DFT results

Ag4LaY [F-43m, #216] | DFT-LDA | atomic volume: 20.6 Å³/atom
As4BGaIn2 [Pmm2, #25] | r²SCAN+D4 | atomic volume: 22.7 Å³/atom
Al4NbNi3 [Pm, #6] | r2SCAN meta-GGA | atomic volume: 13.3 Å³/atom
LaAl3 [Pmmn] | HSE12s | atomic volume: 22.1 Å³/atom
Cd2Zn3S2Te3 [R3m], at 0.5 GPa | HSE06 hybrid DFT | atomic volume: 27.3 Å³/atom
LaLiS8Y4 [I-4, #82] | DFT (PBEsol) | atomic volume: 20.1 Å³/atom
ScBi3Se4Cl4 [Cm] | r²SCAN+D3(BJ)-ATM | atomic volume: 29.1 Å³/atom
ordered In0.5Al0.5N [R-3m, #166] | SCAN | atomic volume: 10.4 Å³/atom
Ag2CdGeS2Te2 [Fmm2, #42] | r²SCAN+SOC | atomic volume: 27.4 Å³/atom
L12 NbRh3 | MACE-MPA-0 (machine-learned potential) | atomic volume: 15.0 Å³/atom [lab value: volume = 14.34 Å³/atom (diffraction)]
CuFeN [P4/nmm, #129], P = 8 GPa | SevenNet-l3i5 (machine-learned potential) | atomic volume: 9.6 Å³/atom
BrCs2N3 [P4/mbm, #127] | optB88-vdW | atomic volume: 26.2 Å³/atom